Compound & Symmetry & System & Functional & Volume per atom [A^3/atom] & expt. \\
\hline
ordered Mg$_{0.75}$Hg$_{0.25}$Te & I$\bar{4}$2m, no. 121 & - & r²SCAN & 34.2 & - \\
LaMg$_4$Tl$_2$ & P4$_2$/mnm, no. 136 & - & r²SCAN & 25.4 & - \\
MgNi$_4$O$_5$(O$_2$)$_2$ & P2/c, no. 13 & - & r2SCAN+U & 12.7 & - \\
La4MgMo2O12 & P-1 & - & r2SCAN+U & 12.6 & - \\
TiSBr & Pmmn, no. 59 & - & rev-vdW-DF2 & 21.3 & - \\
alpha-NaFeO2-type SrHfN2 & R-3m & - & r²SCAN & 14.3 & - \\
Ba$_2$Ag$_2$Sn & Immm, no. 71 & - & r²SCAN & 31.1 & - \\
Sc$_4$TiN$_5$ & I4/m, no. 87 & - & GGA-PBEsol & 10.7 & - \\
Zr$_5$NbC$_6$ & C2/m, no. 12 & - & r²SCAN & 12.7 & - \\
BaLa$_4$Cu$_4$FeO$_{13}$ & P4/m, no. 83 & - & r²SCAN & 12.6 & - \\
VNiP & Pnma, no. 62 & - & r²SCAN & 11.7 & - \\
Rb$_2$MnCl$_6$ & Fm$\bar{3}$m, no. 225 & - & r²SCAN & 27.0 & volume 26.45 Å³/atom (diffraction) \\
Ba3In2O5Te & Pmma & no spin & r²SCAN & 19.8 & - \\
Na4PbSi2Se6 & C2 & - & r2SCAN+rVV10 & 24.7 & - \\
Hf$_2$PtCu & Fm$\bar{3}$m, no. 225 & - & r²SCAN & 17.5 & - \\
Y$_2$HfS$_5$ & Pnma, no. 62 & - & r2SCAN+rVV10 & 20.0 & volume 19.96 Å³/atom (diffraction) \\
Pd$_2$CuCd & P4/mmm, no. 123 & - & GGA-PBEsol & 14.7 & - \\
In$_3$AsP$_2$ & Imm2, no. 44 & - & r2SCAN+rVV10 & 26.3 & - \\
PrSi & Pnma & - & r²SCAN & 24.8 & - \\
BaC$_4$O$_4$ & I4/mcm, no. 140 & - & r²SCAN & 14.0 & volume 13.94 Å³/atom (diffraction) \\
Ga2BiAs & I-42d & - & r²SCAN & 27.0 & - \\
Ba$_2$LaMn$_2$O$_7$ & I4/mmm, no. 139 & - & r²SCAN & 13.4 & - \\
SrIrIn$_2$ & Cmcm, no. 63 & - & r2SCAN+rVV10 & 23.8 & - \\
SrCa$_2$Y$_6$O$_{12}$ & P$\bar{6}$, no. 174 & - & r²SCAN & 14.2 & - \\
PbPr2S4 & I-42d & - & r2SCAN+rVV10 & 23.6 & - \\
Ba$_3$NF$_3$ & P2$_1$/m, no. 11 & - & r²SCAN & 22.8 & - \\
TaNbO4 & C2/m & - & HSE & 13.5 & - \\
Ca$_3$Al$_2$P$_4$ & C2/c, no. 15 & - & r²SCAN & 22.2 & - \\
CdGa$_4$As$_4$S & R3m, no. 160 & - & r2SCAN+rVV10 & 22.9 & - \\
Mn$_3$Ga$_2$Al$_2$ & C2/m, no. 12 & - & r²SCAN & 14.1 & - \\
FeN & F$\bar{4}$3m, no. 216 & - & r²SCAN & 10.9 & volume 9.99 Å³/atom (diffraction) \\
TlTaSe$_3$ & Pnma, no. 62 & - & HSE06+D3 & 24.3 & - \\